Bi2Se3, sheet | PBEsol+D3(BJ) | lowest optical phonon at the zone centre (negative if imaginary) 43.47 cm⁻¹
rhombohedral MgSiN2 [R3m] | GW (G0W0@PBE) | computed smallest direct gap 3.003 eV; vs experiment: MgSiN2 (Pna21): smallest direct gap = 6.35 eV (film, optical transmittance)
cubic InAg2Au [Fm-3m], at 6 GPa | PBE+D3(BJ) | density of states within about 0.2 eV of the Fermi level 0.263 states/eV per atom | mean Fermi velocity 13.46 10⁵ m/s
trigonal Zn5NiO6 [P3m1] | CHGNet 0.3.0 (machine-learned potential) | volume 12.4 Å³/atom